Simulation summary

Task: estimate the PBEsol result for AgCrHfS4 (P2/m) (-0.8% uniaxial strain along [100]).
Answer: distance from hafnium to the furthest atom in its first coordination sphere 2.508 Å and average transverse strain 0.236 %

Measurements on unstrained O2Ti (rutile, P42/mnm) find an electronic permittivity of 7.37 (weighted mean over directions) and a refractive index of 2.616 (at 589 nm, lower of two principal indices).
Task: estimate the r2SCAN result for rutile O₂Ti (+1% biaxial strain in the (001) plane).
Answer: min. optical phonon freq. at Γ (imag. as negative) 25.52 cm^-1, ε∞ (isotropic average) 6.952 and zero-frequency electronic refractive index (directional average) 2.637

Measurements on CdS (P63mc) find a bulk modulus of 60.7 GPa.
Task: estimate the LDA result for rock-salt CdS.
Answer: bulk modulus B 97 GPa

Task: estimate the GFN1-xTB (tight binding) result for CoMo₂S₄ (C2/m, #12) (+1.5% biaxial strain in the (001) plane, other dimensions held).
Answer: calculated energy band gap 0.0 eV

Q: What does PBE give for Ba₂MoO₆Pb (P4/mmm, #123)?
A: The V/N is 16 Å^3/atom.

Q: What does PET-OMAD-S (machine-learned potential) give for CaLa₂Zr (P3̄m1, #164)?
A: The min. optical phonon freq. at Γ (imag. as negative) is -53.28 cm^-1.

Q: What does SevenNet-0 (machine-learned potential) give for KYF4 (R-3m) (+1.5% shear strain between [0001] and [1-100])?
A: The E_strained − E_unstrained is 0.288 meV atom⁻¹ and the shearing stress (τ) is 0.371 GPa.

Task: estimate the r2SCAN+D3(BJ) result for ClLiNNb (P6̄m2, #187).
Answer: V/N 13 Å^3/atom

Task: estimate the PBEsol result for GeO₄V (I4₁md, #109).
Answer: net magnetization 0.2 μB per atom

Q: What does MACE-MPA-0+D3(BJ) (machine-learned potential) give for MoSe₄W (Pmma, #51) (-1% biaxial strain in the (100) plane)?
A: The V/N is 20 Å^3/atom.

Q: What does SevenNet-0+D3(BJ) (machine-learned potential) give for MgSiNSb (P3m1) (-2% uniaxial strain along [0001]) (remark: doubtful: it relaxed to a cell whose proportions differ from the given one's by over 8%)?
A: The min. optical phonon freq. at Γ (imag. as negative) is 97.07 cm^-1.

Task: estimate the r2SCAN result for MgMn4S6 (R-3) (-3.6% biaxial strain in the (0001) plane).
Answer: net magnetization 0.0 μB per atom

Task: estimate the PBE result for an isolated sheet of GeS (+1.5% biaxial strain in its plane) (remark: doubtful: it relaxed to a cell whose proportions differ from the given one's by over 8%).
Answer: IP 5.2 eV

Task: estimate the MS2 result for W3Mo5N8 (P3m1).
Answer: DOS within ~0.4 eV of EF 0.357 states/eV per atom

Q: What does PBEsol give for MnNaP (P4/nmm, #129)?
A: The bulk modulus B is 50 GPa.

Q: What does revPBE give for fcc Pd (at 4.5 GPa)?
A: The DOS within ~0.2 eV of EF is 2.133 states/eV per atom and the average band velocity magnitude at EF is 2.944 10⁵ m/s.

Task: estimate the PET-OMat-S (machine-learned potential) result for AlAs₂Ga₂P (I4̄m2, #119).
Answer: heat of formation -0.4 eV/atom

Q: What does PET-OMAD-S (machine-learned potential) give for BaBi₄Pd₄Sr (C2/m, #12)?
A: The V/N is 26 Å^3/atom.

Task: estimate the PBEsol result for an isolated sheet of FePTe₃ (+4% uniaxial strain in its plane, at right angles to a shortest lattice vector, other dimensions held).
Answer: E_strained − E_unstrained 13.12 meV atom⁻¹ and 2D uniaxial stress σ (positive in tension) 2.651 N/m

Task: estimate the PBEsol result for AsGa₃P₂ (P3m1, #156) (+0.8% biaxial strain in the (0001) plane).
Answer: conduction-band effective mass 0.18 m_0

Q: What does PBE give for AuCuPd₂Sn₂ (P3̄m1, #164) (at 7.5 GPa)?
A: The V/N is 17 Å^3/atom.

Task: estimate the PBE+rVV10L result for AlB₂GaP₄ (Pmm2, #25).
Answer: harmonic mean of the directional hole effective masses 0.733 m_0

Task: estimate the PBEsol result for Ge₉Sn (Imm2, #44) (+1.6% uniaxial strain along [001]).
Answer: distance from germanium to the furthest atom in its first coordination sphere 2.635 Å and average transverse strain -0.432 %

Task: estimate the PBE0@PBE result for IMg₂P (R3m, #160).
Answer: calculated minimum vertical band gap 2.583 eV

Measurements on unstrained CSi (24-layer polytype, R3m) find a volume of 10.37 Å³/atom (diffraction).
Task: estimate the MACE-MPA-0 (machine-learned potential) result for 24R-CSi (+2.4% biaxial strain in the (0001) plane).
Answer: V/N 11 Å^3/atom

Q: What does PBEsol give for HfGeO4 (P-4m2)?
A: The calculated minimum vertical band gap is 0.911 eV.

Task: estimate the PBEsol result for GePt₂ (P6₃/mmc, #194) (at 3 GPa).
Answer: V/N 15 Å^3/atom

Q: What does WC give for C15 ScAl2 (Fd-3m)?
A: The DOS within ~0.2 eV of EF is 0.605 states/eV per atom.

Q: What does TPSS give for L12 Au₃Pd (Pm3̄m, #221) (+1.5% uniaxial strain along [001]) (remark: doubtful)?
A: The DOS within ~0.2 eV of EF is 0.312 states/eV per atom.

In the lab, unstrained Co6Ge6Mg (P6/mmm) shows a volume of 13.27 Å³/atom (diffraction).
Task: estimate the PET-OMAD-S (machine-learned potential) result for Co₆Ge₆Mg (P6/mmm, #191) (+3.6% uniaxial strain along [11-20]).
Answer: V/N 13 Å^3/atom

Q: What does PBEsol give for HfMo₂W₂Zr (Imm2, #44) (+0.75% biaxial strain in the (001) plane)?
A: The a-axis length is 5.345 Å, the b-axis lattice constant is 5.394 Å, the lattice parameter c is 7.474 Å, the ρ is 12.78 g/cm^3, the ⟨dNN⟩ is 2.810 Å and the smallest first-neighbour distance of zirconium is 3.104 Å.

Q: What does PBEsol give for GaIn₂Te₆Tl (P6̄m2, #187) (on the lattice of In2GaFeTe6)?
A: The calculated energy band gap is 0.0 eV.